Na2CdO2 (Pbcn) by DFT-r2SCAN => mass density 4.34 g/cc, E_hull (compound itself excluded from the hull) 8 meV atom⁻¹, atomization energy per atom 3.12 eV atom⁻¹
copper manganese iron sulfide Cu3MnFeS4 (I-42m) by DFT-r2SCAN => V/N 17.3 Å3/atom
B3 F15 Ho2 (R3c) by DFT-HSE06 (remark: 4f levels left out) => calculated band-gap energy 9.41 eV
lithium tantalum selenide Li3TaSe4 (P-43m) by DFT-HSE06 => calculated direct gap E_g^dir 3.80 eV
lanthanum samarium vanadium oxide La2SmV3O12 (I41/amd) by a learned potential, Reuss's bound at 300 K, on a structure that the potential relaxed and DFT didn't => Reuss-averaged bulk modulus B_R at 300 K (ML potential) 118 GPa
RhVO4 (I41md) by DFT-r2SCAN => optical dielectric constant calculated with r2SCAN 15.60
F2 Ge1 (Fm-3m) by DFT-PBE => magnetic moment 0.00 Bohr magnetons per atom
BaSr2TiS5 (I4/mcm) by r2SCAN+rVV10 (remark: the crystal is unstable) => energy change ΔE on losing sulfur as a solid 0.94 eV per S atom
Li2CrMoS4 (P2/c) by DFT-r2SCAN => ΔH_f -1.17 eV atom⁻¹
Nb2VO6 (P21/c) by r2SCAN+U => magnetic moment 0.00 Bohr magnetons per atom
Br4 Na1 Nb1 O1 (C2) by rev-vdW-DF2 => ΔH_f -1.47 eV atom⁻¹
CsRbIn2I6 (Fm-3m) by r2SCAN+rVV10 => V/N 43.8 Å3/atom
rubidium gold bromide RbAuBr4 (P21/c) by HSE06+D3 => calculated band-gap energy 2.51 eV
cesium thallium tin telluride CsTlSn2Te6 (P31) by DFT-r2SCAN => mass density 5.34 g/cc, E_hull (compound itself excluded from the hull) 21 meV atom⁻¹, atomization energy per atom 2.70 eV atom⁻¹
cadmium antimonide Cd3Sb2 (P21/m) by r2SCAN+rVV10 => mass density 6.44 g/cc, E_hull (compound itself excluded from the hull) 17 meV atom⁻¹, atomization energy per atom 1.96 eV atom⁻¹; vs experiment: Cd3Sb2 (monoclinic): density 7.07 g/cm³
CrMnOsAl intermetallic (F-43m) by DFT-r2SCAN => max. atomic moment 3.36 Bohr magnetons, net magnetization 0.01 T, magnitude of the spin polarization at the Fermi level 83 %, energy of the lowest non-ferromagnetic order relative to the ferromagnetic state -423 meV per magnetic atom
Sr2YReO6 (P21/c) by DFT-r2SCAN => ΔH_f -2.90 eV atom⁻¹
strontium molybdenum phosphide SrMo2P2 (I4/mmm) by DFT-PBE => mass density 5.74 g/cc, E_hull (compound itself excluded from the hull) 94 meV atom⁻¹, atomization energy per atom 4.87 eV atom⁻¹, total density of states (TDOS) at E_F 0.64 per eV per atom
ScCuZnP2 (P3m1) by DFT-r2SCAN => magnetic moment 0.00 Bohr magnetons per atom
Li3 Na1 O8 S2 (C2/m) by DFT-HSE06 => V/N 10.6 Å3/atom
F1 Fe1 O1 (P21/c) by DFT-HSE06 => magnetic moment 0.00 Bohr magnetons per atom
actinium hafnium tantalum oxide AcHfTaO6 (P312) by DFT-r2SCAN => magnetic moment 0.00 Bohr magnetons per atom
barium cobalt oxide BaCoO2 (P3121) by DFT-r2SCAN => V/N 16.6 Å3/atom; vs experiment: volume 16.62 Å³/atom (diffraction)
cesium gold chloride CsAuCl3 (P-421c) by r2SCAN+rVV10 => magnetic moment 0.00 Bohr magnetons per atom
C4 Mg3 N8 Tl2 (C2/m) by r2SCAN+rVV10 => magnetic moment 0.00 Bohr magnetons per atom
Nb5Ge3 (P63/mcm) by DFT-r2SCAN => magnetic moment 0.00 Bohr magnetons per atom
rubidium gold bromide RbAu2Br7 (C2) by r2SCAN+rVV10 => ΔH_f -0.55 eV atom⁻¹
yellow HgI2 (Cmc21) by vdW-DF3-opt2 => magnetic moment 0.00 Bohr magnetons per atom
potassium manganese iodide KMnI3 (Pnma) by r2SCAN+U => mass density 4.29 g/cc, E_hull (compound itself excluded from the hull) 9 meV atom⁻¹
rubidium zinc oxide Rb2ZnO2 (Ibam) by DFT-r2SCAN => V/N 18.8 Å3/atom; vs experiment: Rb2ZnO2 (P21/c): volume 21.15 Å³/atom (diffraction)
cesium lithium vanadium sulfide Cs3LiVS5 (P-1) by DFT-r2SCAN => magnetic moment 0.00 Bohr magnetons per atom
Cs4 S3 Te1 Zn2 (Pmc21) by HSEsol => calculated direct gap E_g^dir 3.24 eV, calculated band gap with SOC 3.13 eV, mass density 4.40 g/cc, E_hull (compound itself excluded from the hull) 14 meV atom⁻¹